First-principles data

At the DFT (PBEsol) level, B2 IrAl shows a lattice parameter a of 2.989 Å, a density of 13.62 g cm⁻³, a mean NN distance of 2.589 Å and a minimum nearest-neighbour distance of 2.589 Å. When it is measured, a = 2.983 Å (CsCl type) and the density is 13.709 g/cm³ (X-ray).
According to MACE-MPA-0 (machine-learned potential), the (11-20) surface plane of CuPt-ordered Ga0.5Al0.5As (12.2 Å thick) has a surface formation energy of 0.62 J/m2.
According to DFT (PBEsol), VSiC2 (R3m) has a density of electronic states g(E) within roughly 0.2 eV on either side of the Fermi level of 0.525 states/eV per atom and a mean Fermi velocity ⟨vF⟩ of 2.610 10⁵ m/s.
At the r2SCAN+rVV10 level, hcp Sc (P63/mmc) shows a density of electronic states g(E) within roughly 0.2 eV on either side of the Fermi level of 1.900 states/eV per atom and a mean Fermi velocity ⟨vF⟩ of 2.378 10⁵ m/s.
According to DFT-LDA, triclinic TlInAl2Br8 (P-1) (remark: doubtful: it includes the strain energy of another functional's geometry) has an enthalpy of formation of -1.19 eV per atom.
According to DFT (PBEsol), alpha-cristobalite GeO2 has a cell volume per atom of 14.9 A^3/atom. Measurements on GeO2 (P42/mnm) find a volume of 9.21 Å³/atom (diffraction).
At the hybrid DFT (HSE06) level, monoclinic ordered MoS1.5Se0.5 (P21/m) shows a calculated smallest direct gap of 1.875 eV.
At the hybrid DFT (HSE06) level, a sheet of HfTe5 (remark: doubtful: the k-points may have missed a band edge, or a crossing of bands) shows an ionization potential (IP) of 4.54 eV.
At the PET-MAD-S 1.6+D3(BJ) (machine-learned potential) level, orthorhombic Sn2NBr (Pmn21) (remark: without LO-TO splitting) shows a highest optical phonon frequency at Γ of 469 1/cm.
According to rev-vdW-DF2, a neutral Ta vacancy (site 2 of 2) in Ta3Nb2C5 (C2/m) (30-atom cell) has a density of electronic states g(E) within roughly 0.4 eV on either side of the Fermi level of 0.273 states/eV per atom.
According to DFT (PBE), the (010) surface plane of monoclinic NiCu5 (C2/m) (5.4 Å thick) has a mean NN distance of 2.514 Å, a z_max − z_min of the slab's atomic positions of 3.623 Å and a minimum nearest-neighbour distance of 2.494 Å.
According to SevenNet-0 (machine-learned potential), a F substitutional on O (next to 4 Be) in orthorhombic Be3CuO4 (Amm2) (substitution level 1/16) has a substitutional energy of -1.39 eV.
According to DFT (PBE), the (100) surface plane of monoclinic YSc4N5 (C2/m) (9.3 Å thick) (remark: doubtful: it includes the strain energy of another functional's geometry) has a surface formation energy of 2.86 J/m2.
At the DFT-LDA level, a 2D sheet of tetragonal CdTeMoO6 (P-421m) (N = 2 layers) shows an electron affinity χ of 5.33 eV.
According to DFT-LDA, a Bi substitutional on Ge in hexagonal Ge3Hf3N8 (P-6) (substitution level 1/6) (remark: doubtful) has a net spin magnetic moment per cell of 0.333 Bohr magnetons and a largest single-site spin moment (m_max) of 0.043 Bohr magnetons.
According to DFT (PBE), orthorhombic CrTaO4 (Cmmm) has a density of electronic states g(E) within roughly 0.4 eV on either side of the Fermi level of 0.097 states/eV per atom, a spin polarization around the Fermi energy of 85.99 % and a largest single-site spin moment (m_max) of 2.947 Bohr magnetons.
At the DFT (PBE) level, tetragonal ordered Cd0.25Mg0.5Zn0.25Se (P-42m) shows a bulk modulus B0 of 48 GPa.
According to DFT (PBE), the (110) surface plane of monoclinic In6Sn (C2/m) (9.7 Å thick) has a vacuum work function of 3.88 eV.
At the r2SCAN+D3(BJ) level, the (010) surface plane of monoclinic InGaAlP3 (Cm) (7.9 Å thick) (remark: doubtful: it includes the strain energy of another functional's geometry) shows a surface formation energy of 1.00 J/m2.
According to DFT (PBEsol), a (11-20) film of AlCu (about 8 Å thick, with Co for the outermost Al) has a net magnetization of 0.12 μ_B/atom.
At the DFT (PBEsol) level, the (0001) surface of beta-Sn3N4 (P63/m) (3.4 Å film) shows a mean NN distance of 2.016 Å, a z_max − z_min of the slab's atomic positions of 3.022 Å and a minimum nearest-neighbour distance of 2.002 Å.
At the DFT (r2SCAN) level, a neutral Pb self-interstitial in rocksalt PbSe (Fm-3m) (32-atom host supercell) shows a calculated maximum gap around the Fermi energy of 0.550 eV and a calculated gap between the highest occupied and lowest unoccupied levels of 0.000 eV. Experiment gives undoped PbSe (Fm-3m) a band gap of 0.26 eV (295 K, optical absorption edge).
At the DFT (PBEsol) level, cubic ordered Hf0.75Zr0.25N (Pm-3m) shows a lattice parameter a of 4.506 Å, a density of 12.39 g cm⁻³, a mean NN distance of 2.253 Å and an average distance from Zr to its 6 nearest neighbors of 2.253 Å.
According to SevenNet-0 (machine-learned potential), L10 PdPt has a modulus of rigidity (Hill average) of 46.32 GPa, an aggregate Young's modulus Y (VRH) of 128.2 GPa, an enthalpy of mixing ΔH_mix with respect to pure Fm-3m palladium and Fm-3m platinum of -32.63 meV per atom, a Voigt-Reuss-Hill Poisson ratio ν_VRH of 0.384, a longitudinal wave speed cL in a polycrystal of 3.913 km/s and a polycrystalline transverse sound velocity of 1.697 km/s.